Calculated properties

crystal & space group & system & functional & remark & bulk modulus K [GPa] & measured \\
\hline
spinel ZnCr2S4 & Fd-3m & - & HSE06 & - & 96 & bulk modulus 96 GPa (300 K, synchrotron powder XRD in a diamond anvil cell with helium) \\
strontianite (strontium carbonate) & - & - & LDA, Reuss's bound, as under hydrostatic pressure & - & 69 & bulk modulus 59 GPa (strontianite (aragonite type), single crystal, 298 K, adiabatic, aggregate from single-crystal stiffnesses, Brillouin spectroscopy) \\
dicalcium cuprate & Immm, #71 & - & r²SCAN+D3 & - & 129 & - \\
Re$_2$P & Pnma, #62 & - & revPBE+D3 & - & 333 & bulk modulus 304 GPa (powder) \\
beta-dimolybdenum nitride & - & - & r²SCAN+D4 & - & 325 & Mo2N (phase not stated): bulk modulus 301 GPa \\
B1 barium oxide & - & - & MS2 & - & 75 & bulk modulus 74.06 GPa (298 K, isothermal) \\
chalcopyrite ZnSnP2 & I-42d & on the r2SCAN structure & AFQMC, under hydrostatic pressure & in a supercell of 8 atoms, carried to the infinite crystal by the RPA & 76 & bulk modulus 69.4 GPa (chalcopyrite, 298 K) \\
titanium tin carbide MAX phase & - & - & BEEF-vdW & - & 134 & bulk modulus 152 GPa (MAX phase) \\